crystal & symmetry & system & theory & remark & result & lab value \\
\hline
CFe17Gd2 & C2/m, monoclinic & - & PBE+U & - & length of lattice vector a 9.610 Å; cell length b 8.621 Å; unit-cell edge length c 6.432 Å; angle β between the conventional lattice vectors a and c 98.50 deg & - \\
gallium arsenide & - & - & PW91 & - & E − E_WZ -13.03 meV per atom & - \\
Ge3SiSn2 & P3m1, trigonal & - & SevenNet-l3i5 (machine-learned potential) & - & polycrystalline shear modulus in the Voigt-Reuss-Hill approximation 18.27 GPa; aggregate Young's modulus Y (VRH) 49.25 GPa; elastic modulus C11 77.02 GPa; elastic modulus C12 39.83 GPa; elastic modulus C13 40.60 GPa; elastic modulus C33 92.08 GPa & - \\
Ga2InN3 & P-3m1 & -2% uniaxial strain along [11-20] & DFT-PBE & - & average strain perpendicular to the loading direction 0.618 % & - \\
AgN4Sc2Ti & P-6m2, hexagonal & (0001)-plane biaxial strain: -1.5% & revPBE & - & volume 13.3 Å^3/atom & - \\
IrO4Ta & P21/c, monoclinic & - & RPBE & doubtful: the gap is so narrow that the bands may be inverted & average electron effective mass 0.85 m0 & - \\
Ag2Li & P-62m, hexagonal & - & MACE-MPA-0 (machine-learned potential) & - & bulk modulus 51 GPa & - \\
Ga3In5Te8 & C2, monoclinic & - & SevenNet-l3i5 (machine-learned potential) & - & formation enthalpy -0.27 eV per atom & - \\
InMn6Sb & P-6m2, hexagonal & opposite spins on successive (0001) layers & MS2 & doubtful: it includes the strain energy of another functional's geometry & energy difference ΔE with respect to the ferromagnetically initialised state -17.28 meV per Mn atom & - \\
Hf2S2Se4Zr & - & ultrathin sheet, ε_yy = +2.25%, other strain components zero, y in-plane and ⊥ shortest lattice vector & HSE06@PBE & - & calculated energy gap 1.75 eV & - \\
O6Pb2SnTi & P4mm, tetragonal & (110)-plane biaxial strain: +2.4% & DFT-PBEsol & - & direction-averaged hole mass m_h (harmonic mean) 0.671 m0; E_strain 9.599 meV per atom; direction-averaged in-plane stress σ_ip (positive for tension) 4.982 GPa & - \\
CsCl-type ruthenium aluminide & - & - & DFT-PBE & - & volume 13.6 Å^3/atom & volume 13.39 Å³/atom (diffraction) \\
O2RhS2Sr2 & Imm2, orthorhombic & biaxially strained by +3% in the (001) plane, cell otherwise fixed & MACE-MPA-0 (machine-learned potential) & doubtful: it relaxed to a cell whose proportions differ from the given one's by over 8% & E_strain 15.30 meV per atom; direction-averaged in-plane stress σ_ip (positive for tension) 3.919 GPa & - \\
sphalerite-type cadmium selenide & - & [110] axis strained uniaxially by +1% & MACE-MPA-0 (machine-learned potential) & - & volume 30.4 Å^3/atom & unstrained CdSe (P63mc): volume 28.05 Å³/atom (diffraction) \\
BiNa2O6Sb & R3, rhombohedral & (0001)-plane biaxial strain: +2% & DFT-PBE & doubtful & direction-averaged hole mass m_h (harmonic mean) 5.464 m0; E_strain 7.570 meV per atom & - \\
Al4CuRu & Cmmm, orthorhombic & - & DFT-PBEsol & - & DOS within ~0.2 eV of E_F 0.315 states/eV per atom & - \\